At the PBEsol+DMFT level, Al1 Sb1 Ti4(110) surface (C2/m, no. 12) (3.4 Å thick) shows a maximum PM-phase persistent d-shell moment of 0.432 Bohr magnetons, a max. d-shell μ_inst of 1.745 Bohr magnetons and a quasi-particle mass in units of the bare band mass of 1.379.

According to HSE06, Co1 Ta8 (I4/mmm, no. 139) has a heat of formation of 0.04 eV atom⁻¹.

At the r2SCAN level, InSn2Te4 (I-42d) shows a heat of formation of -0.26 eV atom⁻¹.

According to r²SCAN+D3(BJ), alpha-PbO has an a-axis lattice constant of 3.992 angstrom. Experimentally, it has a = 3.978, c = 5.026 Å (300 K, diffraction).

At the HSE06 level, Rh4 Ti1 Zr3(110) surface (P4/mmm, no. 123) (4.4 Å thick) shows a calculated energy band gap of 0.00 eV.

At the r²SCAN+SOC level, an In atom occupying an Al lattice site (InAl) in Al1 Ge1 La1 (P63/mmc, no. 194) (1/12 substitution) shows a D(E) averaged from about 0.4 eV below to about 0.4 eV above EF of 0.379 states/eV per atom.

At the TASK level, Mn4GaAl5 (C2/m) shows a net magnetization of 1.28 Bohr magnetons per atom.

According to MS0, a neutral S interstitial (S_i) in Cd6 Hg1 S4 Se3 (R3m, no. 160) (42-atom simulation cell, with respect to the elemental phases) (remark: doubtful: it includes the strain energy of another functional's geometry) has a formation enthalpy of 1.36 eV.

At the r2SCAN level, hcp Au(11-20) surface (7.1 Å thick) shows a specific surface energy of 1.01 J m⁻². Experiment gives Au (Fm-3m) a mean surface energy of 1.35 J/m².

According to LDA, Ag1 Hf1 Zr1(110) surface (I4mm, no. 107) (11.3 Å thick) has a D(E) averaged from about 0.2 eV below to about 0.2 eV above EF of 1.168 states/eV per atom.

According to HSE06, the (11-20) surface of PbSnSSe (R3m) (8.4 Å film) (remark: doubtful: the cells may differ in a second way, such as a distortion that only some of them made, so their differences needn't come from the stated change) has a specific surface energy of 0.14 J m⁻².

According to HSE06, In4 Mg1 Mn1 Se8 (R3m, no. 160) has a maximum local spin moment of 4.452 Bohr magnetons.